First-principles data

ZrHg3 (Pm-3m, no. 221) by GGA-PBEsol -> bulk modulus B_0 103 GPa
ThIr2Si2 (P4/nmm), -1.5% biaxial strain in the (001) plane by rev-vdW-DF2 -> computed band-gap energy 0.00 eV [experiment: unstrained ThIr2Si2 (P4/nmm): band gap 0 eV (a metal, no gap)]
Fe3CoNi2 (P3m1, no. 156) by BLYP (remark: doubtful: it includes the strain energy of another functional's geometry) -> formation energy from the elements 0.13 eV per atom
Ba2SrZr2Nb2O12 (R-3m) by GGA-PBE -> computed E_g^dir 2.228 eV
In2BrI (Cm), -1% biaxial strain in the (001) plane by DFT-LDA (remark: doubtful) -> harmonic average of the effective mass of holes over crystal directions 0.181 m_0
CdZn3S2Te2 (Cmm2), +0.5% uniaxial strain along [001] by GGA-PBEsol -> harmonic average of the effective mass of holes over crystal directions 0.215 m_0, strain energy E_s 0.048 meV atom⁻¹, uniaxial tensile stress (negative in compression) 0.272 GPa
CsCl-type CuZr, uniaxial strain ∥ [110]: -1% by r2SCAN meta-GGA -> V/N 17.2 A^3/atom
Cs2CoTi2O6 (C222_1, no. 20) by PBE+U -> formation energy from the elements -2.73 eV per atom
Fe2CoNi (P2/m, no. 10) by AM05 -> magnetic moment per atom 1.92 μB per atom
InBN2 (Pmm2, no. 25) by HSE06@PBE -> computed E_g^dir 1.272 eV
Sr2OI2 (Ibam), +1% biaxial strain in the (100) plane by MACE-MPA-0 (machine-learned potential) -> strain energy E_s 0.736 meV atom⁻¹, direction-averaged in-plane stress σ_ip (positive for tension) 0.356 GPa
MgCr2O4 (Cmc2_1, no. 36) by DFT-LDA -> largest local spin magnetic moment μ_spin 2.617 μ_B [experiment: MgCr2O4 (I41/amd): ordered moment 1.94 μB (for Cr, neutron diffraction)]
Ta3V2N5 (Amm2, no. 38) by DFT-LDA -> computed band-gap energy 0.00 eV
Si3GeTa2 (F222) by r2SCAN meta-GGA -> formation energy from the elements 0.30 eV per atom
SiSn (R-3m, no. 166), +1% isotropic strain within the (11-20) plane by GW (G₀W₀@PBE) -> computed band-gap energy 0.64 eV
GaAlN2 (P3m1, no. 156), -1% isotropic strain within the (0001) plane by PET-OMat-S (machine-learned potential) -> V/N 11.0 A^3/atom
TiSnS4 (P-3m1, no. 164) by PBE+D3(BJ) -> lattice parameter a 3.530 Å, unit-cell parameter c 11.33 Å, density ρ 4.005 g/cm^3, mean nearest-neighbour (NN) spacing 2.497 Å, shortest Sn–neighbor distance in the first coordination shell 2.544 Å, d_max from Sn to its first coordination shell 2.544 Å
Hf3Nb5N8 (Fmm2, no. 42) by DFT-LDA (remark: doubtful: it includes the strain energy of another functional's geometry) -> formation energy from the elements -1.76 eV per atom
Pb2SSe, sheet, +4% uniaxial strain along a shortest lattice vector by GGA-PBEsol -> strain energy E_s 7.922 meV atom⁻¹, uniaxial stress as force per unit width (positive for tension) 1.434 N/m
InAlN2 (Pna2_1, no. 33) by PET-MAD-S 1.6 (machine-learned potential) -> formation energy from the elements -0.87 eV per atom
Cd3ZnSe2Te2 (P3m1, no. 156), uniaxial strain ∥ [0001]: -1.5% by SevenNet-0 (machine-learned potential) -> V/N 31.2 A^3/atom
As2Se3 (C2/m), +1% biaxial strain in the (100) plane by PET-OMat-S+D3(BJ) (machine-learned potential) (remark: without LO-TO splitting) -> highest phonon wavenumber at q = 0 (without LO–TO splitting) 243 cm^-1
MgCo2O3 (P3m1, no. 156), under an applied pressure of 16 GPa by GGA-PBE -> magnetic moment per atom 0.92 μB per atom
PbHgSeTe (R3m, no. 160) by SCAN -> computed band-gap energy 0.00 eV